{"formula": "TaW4MoN6", "sg": "P3m1", "xc": "PET-MAD-S 1.6 (machine-learned potential)", "volume [Å³/atom]": 12.0}
{"formula": "NbPd3Zn2", "sg": "P4/mmm", "xc": "BEEF-vdW", "volume [Å³/atom]": 15.4}
{"formula": "Fe5Al4Ge", "sg": "P4/mmm", "xc": "r2SCAN", "remark": "doubtful", "volume [Å³/atom]": 11.9}
{"formula": "NbFe2Co8", "sg": "C2/m", "xc": "PET-OMat-S (machine-learned potential)", "volume [Å³/atom]": 11.6}
{"formula": "MgHg3S4", "sg": "R3m", "case": "+2.4% biaxial strain in the (0001) plane", "xc": "HSE06", "volume [Å³/atom]": 25.9}
{"formula": "Hf3ZrRu4", "sg": "C2/m", "xc": "MACE-MPA-0 (machine-learned potential)", "volume [Å³/atom]": 17.2}
{"formula": "RbBrF2", "sg": "R-3m", "xc": "AM05", "volume [Å³/atom]": 28.3}
{"formula": "Cd2Sn2STe3", "sg": "P4/mmm", "xc": "WC", "volume [Å³/atom]": 27.6}
{"formula": "InGa5P2Sb4", "sg": "P3m1", "xc": "PBEsol", "volume [Å³/atom]": 26.6}
{"formula": "TiZrN2", "sg": "C2/m", "xc": "PBEsol", "volume [Å³/atom]": 10.6}
{"formula": "F", "sg": "Fmmm", "case": "at 6 GPa", "xc": "rev-vdW-DF2", "volume [Å³/atom]": 10.9}
{"formula": "TaRu", "sg": "P4/mmm", "case": "-1% biaxial strain in the (100) plane", "xc": "LDA", "volume [Å³/atom]": 15.1, "expt.": "unstrained TaRu (P4/mmm): volume 15.79 Å³/atom (diffraction)"}
{"formula": "Ni2Pd2Au3In2", "sg": "P1", "case": "Cm order", "xc": "PBEsol", "volume [Å³/atom]": 15.6}
{"formula": "HfZrNi2Si4", "sg": "P4mm", "xc": "r2SCAN", "volume [Å³/atom]": 15.0}
{"formula": "TiNi5", "sg": "C2/m", "xc": "PET-OMat-S (machine-learned potential)", "volume [Å³/atom]": 11.4}
{"formula": "Mg2Cu3Ge", "sg": "P63/mmc", "xc": "r2SCAN", "volume [Å³/atom]": 14.5}
{"formula": "1T-VS2", "sg": "P-3m1", "xc": "rev-vdW-DF2", "volume [Å³/atom]": 16.7}
{"formula": "CaLa2O4", "sg": "Fd-3m", "xc": "r²SCAN-L", "volume [Å³/atom]": 18.5}
{"formula": "4Hb-TaS2", "case": "+0.5% biaxial strain in the (0001) plane", "xc": "vdW-DF3-opt1", "volume [Å³/atom]": 18.8, "expt.": "unstrained TaS2 (Fmm2): volume 35.06 Å³/atom (diffraction)"}
{"formula": "Hf6CoGa2", "sg": "P-62m", "case": "at 16 GPa", "xc": "PET-OMat-S (machine-learned potential)", "volume [Å³/atom]": 17.2}
{"formula": "Mo4AlGeC2", "sg": "P-6m2", "case": "-2.4% biaxial strain in the (10-10) plane", "xc": "HSEsol", "volume [Å³/atom]": 12.5}
{"formula": "CaGa2Se2Te2", "sg": "Cccm", "case": "+1.2% biaxial strain in the (001) plane", "xc": "PET-OMAD-S (machine-learned potential)", "volume [Å³/atom]": 27.9}
{"formula": "AgGaTe2", "sg": "I-42d", "xc": "PBEsol", "volume [Å³/atom]": 29.8, "expt.": "volume 29.51 Å³/atom (diffraction)"}
{"formula": "Hf2VS2Se4", "sg": "Cm", "case": "+2% biaxial strain in the (001) plane", "xc": "rev-vdW-DF2", "volume [Å³/atom]": 22.7}
{"formula": "CrCo2Ir2ZnGa2", "sg": "P4mm", "xc": "HISS", "remark": "doubtful", "volume [Å³/atom]": 13.8}
{"formula": "InAl2PSb2", "sg": "Cm", "xc": "PBEsol", "volume [Å³/atom]": 27.5}
{"formula": "Ir8Ni", "sg": "I4/mmm", "case": "-0.75% uniaxial strain along [100]", "xc": "PBEsol", "volume [Å³/atom]": 13.7}
{"formula": "CaTcF6", "sg": "R-3", "xc": "PET-MAD-S 1.6 (machine-learned potential)", "volume [Å³/atom]": 18.3}
{"formula": "LiCuAlGaSe4", "sg": "C2", "xc": "PET-OMAD-S (machine-learned potential)", "volume [Å³/atom]": 21.9}
{"formula": "Li4HF3", "sg": "Pm-3m", "case": "+0.75% uniaxial strain along [111]", "xc": "HSE06", "volume [Å³/atom]": 8.1}
{"formula": "Mg3Ag4Al", "sg": "I4/mmm", "xc": "PET-MAD-S 1.6 (machine-learned potential)", "volume [Å³/atom]": 17.4}
{"formula": "V3NbHf2N6", "sg": "P3m1", "xc": "r2SCAN", "volume [Å³/atom]": 10.1}